1. C2H6Cl5TaTe (Cmc21, #36), at 1 GPa: HSE06+D3(BJ) calculated band gap Eg 2.65 eV
2. ordered Hg0.75Zn0.25S0.25Te0.75 (R3m, #160), +1.8% shear strain between [11-20] and [0001]: HSE calculated band gap Eg 0.51 eV
3. ScRh2Ga (Cmcm): HSE12s calculated band gap Eg 0.00 eV
4. SrNi2In2 (C2/m, #12): HSE calculated band gap Eg 0.00 eV
5. ordered BaCd2Si1.5Ge0.5O7 (Pm, #6), on the lattice of Ba2Zn4Si3GeO14: GGA-PBEsol calculated band gap Eg 2.16 eV
6. ordered Mg0.25Zn0.75Se0.5Te0.5 (Pmm2, #25): HSE calculated band gap Eg 2.20 eV
7. BAl5N5Sb (P3m1, #156): HSE calculated band gap Eg 0.00 eV
8. CrSn2 (I4/mcm, #140): r²SCAN calculated band gap Eg 0.00 eV
9. Hf4Mn2Fe3Co3 (C2/m, #12): HSE calculated band gap Eg 0.00 eV
10. AgAlS2 (P3m1, #156): DD-RSH-CAM calculated band gap Eg 3.00 eV [experiment: AgAlS2 (I-42d): band gap = 3.13 eV (single crystal, room-temperature gap)]
11. Na2H16SO12 (P-1, #2), +2.25% biaxial strain in the (001) plane: DD-RSH-CAM calculated band gap Eg 10.59 eV
12. ordered MnSe0.5Te0.5 (Cm, #8): HSE calculated band gap Eg 2.44 eV [experiment: MnSe0.5Te0.5 (alloy, P63mc): band gap = 2.7 eV (film, UV-visible optical transmission)]
13. CsMoSO6 (P312, #149): GGA-PBEsol calculated band gap Eg 0.00 eV
14. Ba2TlPCl2 (P-6m2), +4.5% biaxial strain in the (0001) plane: HSE06@PBE calculated band gap Eg 0.99 eV
15. Zr2IrRu3 (R-3m, #166), +1.5% biaxial strain in the (0001) plane: rMS-RPBEl calculated band gap Eg 0.00 eV
16. ordered PbS0.625Se0.375 (Cm, #8), Cm order with 50% unlike pairs: r²SCAN calculated band gap Eg 0.69 eV
17. ordered CsAl0.5In0.5C2O6 (P-1, #2): DFT-LDA calculated band gap Eg 3.62 eV
18. SrAl2P2 (P63/mmc): HSE calculated band gap Eg 0.71 eV
19. CuFeBi (P4/nmm): HISS calculated band gap Eg 0.00 eV
20. PtSe2O6F2 (P-3, #147), on the lattice of PtS2O6F2: LDA (VWN) calculated band gap Eg 0.00 eV
21. Sb2S3 (R-3c, #167), at 0.5 GPa: HSE calculated band gap Eg 1.75 eV [experiment: Sb2S3 (orthorhombic) at ambient pressure: band gap = 1.7 eV (0 K, approximate)]
22. Ni5Cu (P-6m2, #187): BLYP calculated band gap Eg 0.00 eV
23. In2BiSe (Cmmm, #65): HSE calculated band gap Eg 0.00 eV
24. ordered SrPb2O2Br0.5Cl1.5 (P1, #1), -1% biaxial strain in the (001) plane: rev-vdW-DF2 calculated band gap Eg 2.33 eV
25. wolframite-type GaTaO4: GW (G0W0 from r2SCAN) calculated band gap Eg 5.39 eV [experiment: band gap = 4.61 eV (powder, diffuse reflectance)]
26. MnAl2Ge (Cmcm), spins alternating (001) planes: r²SCAN calculated band gap Eg 0.00 eV
27. CaMnO3 (Cmcm): HSE calculated band gap Eg 2.81 eV [experiment: CaMnO3 (Pnma): optical gap = 1.55 eV (at room temperature, from the onset of optical conductivity)]
28. C4H20Al4Cl2P2O6 (P-1, #2): LC-ωPBE calculated band gap Eg 8.07 eV
29. TiCrP (P-62m), +0.8% biaxial strain in the (0001) plane: r²SCAN calculated band gap Eg 0.00 eV
30. Sc2Te3 (Fddd, #70): HSEsol calculated band gap Eg 0.34 eV
31. BaCdAsF (P4/nmm, #129): MS0 calculated band gap Eg 1.14 eV
32. Se (C2221), -3% uniaxial strain along [010]: QSGW calculated band gap Eg 1.89 eV [experiment: unstrained Se (P3121): band gap = 1.74 eV]